{"compound": "SnCSi6", "space_group": "P-42m", "system": "-1.5% (001) biaxial strain", "method": "DFT (PBEsol)", "theoretical bandgap [eV]": 0.00}
{"compound": "Mn2Ni4CdGa", "space_group": "R-3m", "system": "same cell size and shape as Mn2Ni4InGa", "method": "DFT (PBEsol)", "theoretical bandgap [eV]": 0.00}
{"compound": "NbMoS4", "space_group": "P-6m2", "system": "at 1.5 GPa", "method": "RPBE", "theoretical bandgap [eV]": 0.00}
{"compound": "quartz (SiO2)", "space_group": "P3_221", "system": "+2.4% (0001) biaxial strain", "method": "HSE06@PBE", "theoretical bandgap [eV]": 7.37, "experimental value": "unstrained SiO2 (quartz, P3121): band gap 9.0 eV (approximate)"}
{"compound": "W2CoPt", "space_group": "Pmm2", "method": "DFT-LDA", "theoretical bandgap [eV]": 0.00}
{"compound": "MgTlH3", "space_group": "Pm-3m", "system": "+2% (110) biaxial strain", "method": "HSE06@PBE", "theoretical bandgap [eV]": 1.38}
{"compound": "ordered Ta0.5Nb0.5P", "space_group": "Imm2", "system": "+3% biaxial (100) strain at constant perpendicular cell length", "method": "WC", "theoretical bandgap [eV]": 0.00}
{"compound": "Mg2PbAsBr3", "space_group": "P4/mmm", "system": "on the lattice of Mg2PbPBr3", "method": "DFT-LDA", "theoretical bandgap [eV]": 0.00}
{"compound": "ordered InSe0.75S0.25", "space_group": "P-3m1", "system": "17% unlike-species pairs, P-3m1 ordering", "method": "HSE06 hybrid DFT", "theoretical bandgap [eV]": 1.27}
{"compound": "trigonal Li2ZrF6", "system": "+1% (0001) biaxial strain", "method": "GW (G0W0 from PBEsol)", "theoretical bandgap [eV]": 11.02}
{"compound": "SrMg2N2", "space_group": "P4mm", "system": "[100] axis strained uniaxially by -1%", "method": "DFT-LDA", "theoretical bandgap [eV]": 1.19}
{"compound": "ordered Hf0.5Zr0.25Ti0.25S0.5Se1.5", "space_group": "Cm", "system": "+1.5% biaxial (100) strain at constant perpendicular cell length", "method": "rev-vdW-DF2", "theoretical bandgap [eV]": 0.00}
{"compound": "MnFe2Al", "space_group": "I4/mmm", "system": "P = 12 GPa", "method": "r2SCAN meta-GGA", "theoretical bandgap [eV]": 0.00}
{"compound": "Li4Cd2HfGeS8", "space_group": "Pm", "system": "at 0.5 GPa", "method": "HSE06 hybrid DFT", "theoretical bandgap [eV]": 3.59}
{"compound": "WMo2HfTe8", "space_group": "Pm", "method": "rev-vdW-DF2", "theoretical bandgap [eV]": 0.00}
{"compound": "wurtzite CdTe", "method": "r2SCAN meta-GGA", "theoretical bandgap [eV]": 1.30, "experimental value": "CdTe (P63mc): band gap 1.47 eV (film, UV-Vis absorption)"}
{"compound": "ordered LiTa0.5Nb0.5O3", "space_group": "R3", "system": "[0001] axis strained uniaxially by -1.5%", "method": "HSE06@PBE", "theoretical bandgap [eV]": 5.49}
{"compound": "ZnSnCSe", "space_group": "I2_12_12_1", "system": "+1.5% axial strain along [010] at fixed cross-section", "method": "PBE+D3", "remark": "doubtful: the gap is so narrow that the bands may be crossed or inverted", "theoretical bandgap [eV]": 0.04}
{"compound": "rutile SnO2", "space_group": "P42/mnm", "method": "PBE0", "theoretical bandgap [eV]": 3.10, "experimental value": "band gap 3.8 eV (rutile, powder, UV-vis-NIR diffuse reflectance)"}
{"compound": "Ru2CuNi", "space_group": "Pmmm", "system": "-1.5% biaxial strain in the (001) plane", "method": "PW91", "theoretical bandgap [eV]": 0.00}
{"compound": "SnSe", "system": "two-dimensional crystal", "method": "RPBE", "theoretical bandgap [eV]": 1.36}
{"compound": "ordered ReMoS0.5Se3.5", "space_group": "P3m1", "method": "rev-vdW-DF2", "theoretical bandgap [eV]": 0.00}
{"compound": "ordered KTa0.5Nb0.5O3", "space_group": "C2", "method": "HSE06@PBE", "theoretical bandgap [eV]": 5.83, "experimental value": "KTa0.5Nb0.5O3 (alloy): band gap 3.6 eV"}
{"compound": "MnBO3", "space_group": "R-3", "method": "BLYP", "theoretical bandgap [eV]": 0.24}
{"compound": "Al6P5As", "space_group": "Cm", "method": "r2SCAN meta-GGA", "theoretical bandgap [eV]": 1.82}
{"compound": "alpha-BeCl2", "system": "+3.6% (001) biaxial strain", "method": "HSE03", "theoretical bandgap [eV]": 7.65}
{"compound": "β-Ga2O3", "method": "HSE06@PBE", "theoretical bandgap [eV]": 3.65, "experimental value": "band gap 4.9 eV (monoclinic)"}
{"compound": "SnS2", "space_group": "I-42d", "method": "DFT-LDA", "theoretical bandgap [eV]": 1.45, "experimental value": "SnS2 (2H): band gap 2.18 eV"}
{"compound": "tetragonal perovskite NaTaO3", "method": "GLLB-SC", "theoretical bandgap [eV]": 4.65, "experimental value": "NaTaO3 (perovskite): band gap 4.0 eV (undoped photocatalyst)"}
{"compound": "BaBrI", "space_group": "F-43m", "system": "P = 4 GPa", "method": "GW (G0W0 from PBE)", "theoretical bandgap [eV]": 5.66, "experimental value": "BaBrI (Pnma) at ambient pressure: optical gap 5.35 eV (exciton peak in VUV luminescence excitation spectrum)"}
{"compound": "Li2Ag3", "space_group": "I4/mmm", "method": "r2SCAN meta-GGA", "theoretical bandgap [eV]": 0.00}
{"compound": "InGaS2", "space_group": "P-6m2", "system": "on the lattice of InGaSe2", "method": "HSE06 hybrid DFT", "theoretical bandgap [eV]": 1.37}